First-principles data

Co2GaAl in P4/mmm
functional: GGA-PBEsol
remark: without LO-TO splitting
highest zone-center phonon: 367 cm⁻¹

wurtzite AlN in P63mc, +1.5% biaxial strain in the (0001) plane, other dimensions held
functional: GW (G₀W₀@PBEsol)
calculated band gap: 5.43 eV
measured: unstrained AlN (P63mc): band gap 6.28 eV

LiMgH2 in P4/mmm, tetragonal, at a pressure of 10 GPa
functional: GGA-PBEsol
calculated band gap: 0.00 eV

TaNbRu2 in P4/mmm, tetragonal, ε_biax = +3% in the (100) plane
functional: rSCAN
remark: doubtful
mean Fermi velocity: 3.939 10⁵ m/s

wurtzite AlSb in P63mc, +2.25% biaxial strain in the (0001) plane
functional: MS2
electron effective mass: 0.16 electron masses
measured: unstrained AlSb (F-43m): electron mass 0.39 m_e (300 K)

Ta3W3N4 in P4mm, tetragonal
functional: MACE-MPA-0 (machine-learned potential)
formation energy: -0.66 eV per atom

NiSb in P63/mmc, started as wurtzite
functional: GGA-PBE
density of states within about 0.2 eV of the Fermi level: 0.746 states/eV per atom
mean Fermi velocity: 5.332 10⁵ m/s
energy relative to the P63/mmc structure: 312.9 meV/atom

ScAl3C3 in P6_3/mmc, hexagonal, uniaxial strain ε = -0.5% along [0001]
functional: r²SCAN
volume: 11.5 Å³ per atom
measured: unstrained ScAl3C3 (P63/mmc): volume 11.68 Å³/atom (diffraction)

LuAgSe2 in P2_12_12_1, orthorhombic
functional: r²SCAN
lattice constant a: 4.149 Å
lattice constant b: 6.807 Å
lattice constant c: 13.58 Å
density: 7.637 g/cm³
mean distance to the nearest neighbour: 2.734 Å
shortest distance from Se to its first shell of neighbours: 2.706 Å
measured: density 7.64 g/cm³ (orthorhombic, AgErSe2 type, X-ray density)

MgCu2-type ZrFe2
functional: GGA-PBE
density of states within about 0.2 eV of the Fermi level: 0.763 states/eV per atom
spin polarisation near the Fermi level: -15.16 %
largest spin moment on one atom: 1.870 μB
measured: ordered moment 1.56 μB (MgCu2 type, for Fe)

BaSrZr2O6 in Fm-3m
functional: rSCAN
electron effective mass: 0.50 electron masses

FeSi-type RuSi in P2_13, cubic
functional: GW (G₀W₀@PBE)
remark: doubtful: the step to a band edge, which was taken from another method's bands, may not hold here
calculated band gap: 0.35 eV
measured: band gap 0.26 eV (electrical transport)

ScB5N6 in Cm
functional: rev-vdW-DF2
formation energy: -1.28 eV per atom

AsSbSe2Te in R3m
functional: PBE+D3(BJ)
formation energy: -0.12 eV per atom

Al2SbAs in F-43m, cubic
functional: GGA-PBE
calculated band gap: 0.51 eV

GeBiGaS4 in I-4m2, tetragonal, at a pressure of 1 GPa
functional: GGA-PBE
calculated band gap: 0.00 eV